First-principles data

| Formula | Space group | System | Functional | Remark | Result | measured |
|---|---|---|---|---|---|---|
| rhombohedral Y4InN5 | R-3m | - | PET-OMat-S (machine-learned potential) | - | bulk modulus 154 GPa | - |
| tetragonal YAgVO4 | P4/nmm | - | PBE+U | - | net moment 0.04 μB/atom | - |
| orthorhombic TiMo | Cmmm | - | optB88-vdW | - | energy of formation -0.11 eV/atom | - |
| BaSrHfSnO6 | Pmmm | +1.6% uniaxial strain along [010] | r²SCAN | doubtful | shortest distance from O to its first shell of neighbours 2.060 Å | - |
| MnFeBi | P-62m | - | r²SCAN | - | net moment 2.16 μB/atom | - |
| Mn | Im-3m | - | r²SCAN | - | volume 10.5 Å³/atom | Mn (I-43m): volume 12.21 Å³/atom (298 K, diffraction) |
| tetragonal Al2MnNi | P4/mmm | -1.5% biaxial strain in the (100) plane | MACE-MPA-0 (machine-learned potential) | - | volume 12.4 Å³/atom | - |
| rhombohedral Li4Au2SnPb | R3m | - | PBE | - | density 8.530 g/cm³; mean distance to the nearest neighbour 2.814 Å; lattice constant a 4.678 Å; lattice constant c 23.04 Å; mean distance from the Sn site to its 8 nearest neighbours 2.844 Å | - |
| tetragonal Pt6PbSb | P4/mmm | - | PBEsol | doubtful | density of states within about 0.2 eV of the Fermi level 0.580 states/eV per atom | - |
| hexagonal TiRh | P-6m2 | on the lattice of TiCo | PBEsol | - | computed band gap 0.00 eV | unstrained TiRh (phase not stated): band gap 0 eV (a metal, no gap) |
| Cs4BiTaCl12 | R-3m | - | PBE | doubtful | mean electron mass 4.61 m_e | - |
| tetragonal BaSrZr2O6 | I-42m | - | PBEsol | - | lowest optical phonon at the zone centre (negative if imaginary) -56.51 cm⁻¹; mean electronic relative permittivity 4.818; long-wavelength refractive index (mean over directions) 2.195; birefringence (extraordinary less ordinary index) 0.028 | - |
| BaAl2HfO6 | Imm2 | - | PBE | - | mean electron mass 1.58 m_e | - |
| cubic LaAlO3 | Pm-3m | - | PBEsol | doubtful | hole mass (harmonic mean over directions) 0.877 m_e | - |
| orthorhombic AlB3Sb4 | Imm2 | - | LAK | - | density of states within about 0.2 eV of the Fermi level 0.242 states/eV per atom | - |
| tetragonal HfZrO4 | P-4m2 | +2% uniaxial strain along [001] | PBEsol | - | volume 11.2 Å³/atom | - |